SrZrSi2O7 (Cmcm) by GGA-PBEsol (remark: without LO-TO splitting) → highest Γ-point phonon frequency 1188 cm^-1
BaNi2P4 (Immm) by vdW-DF-cx → E<sub>f</sub> -0.7 eV per atom
Au<sub>4</sub>BrClCs<sub>6</sub> (I4/mmm, #139) by evGW@r2SCAN → computed band gap 3.5 eV
Au<sub>4</sub>Cs<sub>2</sub>KRbSe<sub>4</sub> (Imm2, #44), -2% [100] uniaxial strain by r2SCAN meta-GGA → longest Se–neighbour distance in the first coordination sphere 2.444 angstrom, average Poisson strain 0.073 %
InMnPtRh (F-43m, #216) by RPA@PBEsol (remark: doubtful: it includes the strain energy of another functional's geometry) → E<sub>f</sub> -0.5 eV per atom
SiP (I4mm) by HISS → near-Fermi-level density of states (DOS, window half-width ≈ 0.2 eV) 0.155 states/eV per atom, average electron speed at the Fermi level 17.77 10⁵ m/s
LiMg<sub>2</sub>Zr<sub>2</sub> (I4/mmm, #139) by PET-OMat-S (machine-learned potential) (remark: doubtful: it relaxed to a cell whose proportions differ from the given one's by over 8%) → G<sub>VRH</sub> 26.84 GPa, E<sub>Hill</sub> 69.05 GPa, elastic constant C<sub>11</sub> 71.16 GPa, elastic constant C<sub>12</sub> 44.81 GPa, elastic constant C<sub>13</sub> 43.84 GPa, elastic constant C<sub>33</sub> 77.30 GPa
BrI<sub>5</sub>NaRb<sub>2</sub>Rh (Cm, #8) by r2SCAN meta-GGA → average nearest-neighbor distance for bromine atoms 2.559 angstrom, average nearest-neighbor distance for iodine atoms 2.706 angstrom
AuPdScZn (F-43m, #216) by r2SCAN meta-GGA → E<sub>f</sub> -0.7 eV per atom
W6Pb2GeP3 (Cmm2) by r2SCAN meta-GGA → computed band gap 0.0 eV
C<sub>2</sub>Ta<sub>2</sub>Ti (Immm, #71) by GGA-PBEsol (remark: doubtful: it relaxed to a cell whose proportions differ from the given one's by over 8%) → near-Fermi-level density of states (DOS, window half-width ≈ 0.4 eV) 0.468 states/eV per atom
CuSeO3 (P21/m), on the lattice of AgSeO3 by GGA-PBEsol → total magnetic moment per atom 0.1 μB/atom; vs measured: unstrained CuSeO3 (Pnma): saturation moment per atom = 0.14 μB (powder, magnetometry)
Au<sub>2</sub>Zr (I4/mmm, #139), fixed NbAu<sub>2</sub> cell by HSE06 hybrid DFT → near-Fermi-level density of states (DOS, window half-width ≈ 0.2 eV) 0.598 states/eV per atom, average electron speed at the Fermi level 7.256 10⁵ m/s
CdHgTe<sub>4</sub>Zn<sub>2</sub> (I-4, #82) by r2SCAN meta-GGA (remark: without LO-TO splitting) → highest Γ-point phonon frequency 177 cm^-1
CsKS (R-3m, #166) by r2SCAN meta-GGA (remark: without LO-TO splitting) → highest Γ-point phonon frequency 181 cm^-1
BaRaSe<sub>2</sub> (P4/mmm, #123), superlattice with 1/1 periodicity by r2SCAN meta-GGA → ρ<sub>calc</sub> 5.623 g/cm^3, mean nearest-neighbor separation 3.376 angstrom, lattice parameter a 4.775 angstrom, c-axis lattice parameter 6.753 angstrom, mean separation ⟨d⟩ between radium and its 6 closest neighbors 3.376 angstrom, mean separation ⟨d⟩ between barium and its 6 closest neighbors 3.376 angstrom
chalcopyrite As<sub>2</sub>MgSi, at a pressure of 1 GPa by GGA-PBEsol → mean atomic volume 23 Å3/atom
GeIn<sub>2</sub>MgN<sub>4</sub> (I-4, #82) by GGA-PBEsol → CBM effective mass 0.11 m0
Hg<sub>3</sub>MgSe<sub>2</sub>Te<sub>2</sub> (R3m, #160) by HSE12 → CBM effective mass 0.04 m0
BrCl<sub>5</sub>MnTl<sub>2</sub> (I4mm, #107) by SCAN+rVV10 → total magnetic moment per atom 0.3 μB/atom
Ca2SnTe3 (P-3m1) by PBEsol on HSE06 bands + SOC → isotropically averaged electron mobility μ<sub>e</sub> at room temperature 96.41 cm²/(V s), mobility of electrons within the basal plane at room temperature 124.2 cm²/(V s), electron mobility μ<sub>e</sub> in the c direction at room temperature 40.80 cm²/(V s), directionally averaged hole mobility at room temperature 84.19 cm²/(V s), 300 K ab-plane hole mobility μ<sub>h</sub> 75.23 cm²/(V s), c-axis hole mobility at room temperature 102.1 cm²/(V s)
PdAgZn (I4mm) by HSE06 hybrid DFT (remark: doubtful: it relaxed to a cell whose proportions differ from the given one's by over 8%) → Debye characteristic temperature from elastic data 238.8 K
Al<sub>2</sub>InP<sub>3</sub> (P6<sub>3</sub>22, #182), (10-10) plane strained biaxially by -2.4% by GGA-PBEsol → mean atomic volume 17 Å3/atom
MnPSe (Pmn2<sub>1</sub>, #31) by HSE06 hybrid DFT → mean atomic volume 14 Å3/atom
AgCuHgSiS4 (I-4) by r2SCAN meta-GGA → mean atomic volume 21 Å3/atom
ordered Hf<sub>0.25</sub>Zr<sub>0.75</sub> (Pmm2, #25) by HSE06 hybrid DFT (remark: doubtful: it includes the strain energy of another functional's geometry) → E<sub>f</sub> 0.0 eV per atom
FeInRu<sub>2</sub> (R-3m, #166) by optB88-vdW → near-Fermi-level density of states (DOS, window half-width ≈ 0.4 eV) 0.914 states/eV per atom, max. atomic spin moment m<sub>s</sub> 2.791 μB
ReO3-type CaF<sub>6</sub>Hf by r2SCAN meta-GGA → mean atomic volume 19 Å3/atom
AuCaLaPd (Amm2, #38) by r2SCAN meta-GGA → electrical resistivity at 300 K 27 micro-ohm cm
C<sub>2</sub>O<sub>2</sub>Rb (C2/m, #12), fixed CsC<sub>2</sub>O<sub>2</sub> cell by GGA-PBEsol → mean nearest-neighbor separation 1.616 angstrom, mean Rb-site bond distance (CN = 6) 3.064 angstrom
FeGe<sub>3</sub>Ir<sub>4</sub> (P4/mmm, #123) by rev-vdW-DF2 → total magnetic moment per atom 0.4 μB/atom
ordered Al<sub>0.5</sub>In<sub>0.5</sub>Sc (P4/mmm, #123) by BEEF-vdW → near-Fermi-level density of states (DOS, window half-width ≈ 0.2 eV) 0.907 states/eV per atom, average electron speed at the Fermi level 2.880 10⁵ m/s